DFT results

Task: estimate the r2SCAN, quasi-harmonic to first order result for ZrTaC2 (R-3m).
Answer: mean linear thermal expansion coefficient at 300 K from r2SCAN 5.8 ppm/K, average linear thermal expansion coefficient from 300 to 1000 K calculated with r2SCAN 6.9 ppm/K, average Grüneisen parameter at 300 K (r2SCAN) 1.87 and r2SCAN thermal pressure coefficient at 300 K 4.87 MPa/K

Task: estimate the r2SCAN, quasi-harmonic to first order result for wolframite indium niobate.
Answer: mean linear thermal expansion coefficient at 300 K from r2SCAN 4.5 ppm/K, average linear thermal expansion coefficient from 300 to 1000 K calculated with r2SCAN 5.7 ppm/K, average Grüneisen parameter at 300 K (r2SCAN) 0.92 and r2SCAN thermal pressure coefficient at 300 K 2.39 MPa/K

Task: estimate the r2SCAN, quasi-harmonic to first order result for Hf2GeSb3 (P-4m2, no. 115).
Answer: mean linear thermal expansion coefficient at 300 K from r2SCAN 11.3 ppm/K, average linear thermal expansion coefficient from 300 to 1000 K calculated with r2SCAN 11.6 ppm/K, average Grüneisen parameter at 300 K (r2SCAN) 1.83 and r2SCAN thermal pressure coefficient at 300 K 3.31 MPa/K

Q: What does r2SCAN+rVV10, quasi-harmonic to first order give for antiperovskite La3InO?
A: The mean linear thermal expansion coefficient at 300 K from r2SCAN is 9.9 ppm/K, the average linear thermal expansion coefficient from 300 to 1000 K calculated with r2SCAN is 10.5 ppm/K, the average Grüneisen parameter at 300 K (r2SCAN) is 1.37 and the r2SCAN thermal pressure coefficient at 300 K is 2.11 MPa/K.

Task: estimate the r2SCAN, quasi-harmonic to first order result for Zn2TiO4 (zinc orthotitanate) (P4322, no. 95).
Answer: mean linear thermal expansion coefficient at 300 K from r2SCAN 8.5 ppm/K, average linear thermal expansion coefficient from 300 to 1000 K calculated with r2SCAN 10.0 ppm/K, average Grüneisen parameter at 300 K (r2SCAN) 1.49 and r2SCAN thermal pressure coefficient at 300 K 4.47 MPa/K
When Zn2TiO4 (alloy, Fd-3m) is measured, the linear thermal expansion coefficient is 11.7 10⁻⁶/K (293 to 1298 K, high-temperature powder XRD).

Task: estimate the r2SCAN, quasi-harmonic to first order result for Ta7Cr (R-3m, no. 166).
Answer: mean linear thermal expansion coefficient at 300 K from r2SCAN 6.3 ppm/K, average linear thermal expansion coefficient from 300 to 1000 K calculated with r2SCAN 6.6 ppm/K, average Grüneisen parameter at 300 K (r2SCAN) 1.48 and r2SCAN thermal pressure coefficient at 300 K 3.46 MPa/K

Q: What does r2SCAN+rVV10, quasi-harmonic to first order give for CaZrBi (P4/nmm, no. 129)?
A: The mean linear thermal expansion coefficient at 300 K from r2SCAN is 11.2 ppm/K, the average linear thermal expansion coefficient from 300 to 1000 K calculated with r2SCAN is 11.6 ppm/K, the average Grüneisen parameter at 300 K (r2SCAN) is 1.37 and the r2SCAN thermal pressure coefficient at 300 K is 1.98 MPa/K.

Task: estimate the r2SCAN+rVV10, quasi-harmonic to first order result for Zr5Sn3 (P63/mcm, no. 193).
Answer: mean linear thermal expansion coefficient at 300 K from r2SCAN 8.0 ppm/K, average linear thermal expansion coefficient from 300 to 1000 K calculated with r2SCAN 8.3 ppm/K, average Grüneisen parameter at 300 K (r2SCAN) 1.51 and r2SCAN thermal pressure coefficient at 300 K 2.68 MPa/K

Q: What does r2SCAN, quasi-harmonic to first order give for Heusler Ru2MnSi (Fm-3m, no. 225)?
A: The mean linear thermal expansion coefficient at 300 K from r2SCAN is 7.5 ppm/K, the average linear thermal expansion coefficient from 300 to 1000 K calculated with r2SCAN is 8.1 ppm/K, the average Grüneisen parameter at 300 K (r2SCAN) is 1.91 and the r2SCAN thermal pressure coefficient at 300 K is 5.64 MPa/K.

Q: What does r2SCAN, quasi-harmonic to first order give for LaAsS (Pnma, no. 62)?
A: The mean linear thermal expansion coefficient at 300 K from r2SCAN is 10.9 ppm/K, the average linear thermal expansion coefficient from 300 to 1000 K calculated with r2SCAN is 11.4 ppm/K, the average Grüneisen parameter at 300 K (r2SCAN) is 1.51 and the r2SCAN thermal pressure coefficient at 300 K is 2.45 MPa/K.

Q: What does r2SCAN, quasi-harmonic to first order give for Sc3Se4 (C2/m, no. 12)?
A: The mean linear thermal expansion coefficient at 300 K from r2SCAN is 12.9 ppm/K, the average linear thermal expansion coefficient from 300 to 1000 K calculated with r2SCAN is 13.7 ppm/K, the average Grüneisen parameter at 300 K (r2SCAN) is 1.28 and the r2SCAN thermal pressure coefficient at 300 K is 2.19 MPa/K.

Q: What does r2SCAN, quasi-harmonic to first order give for Sr-åkermanite (Sr2MgSi2O7) (P-421m)?
A: The mean linear thermal expansion coefficient at 300 K from r2SCAN is 9.0 ppm/K, the average linear thermal expansion coefficient from 300 to 1000 K calculated with r2SCAN is 10.4 ppm/K, the average Grüneisen parameter at 300 K (r2SCAN) is 1.19 and the r2SCAN thermal pressure coefficient at 300 K is 2.49 MPa/K.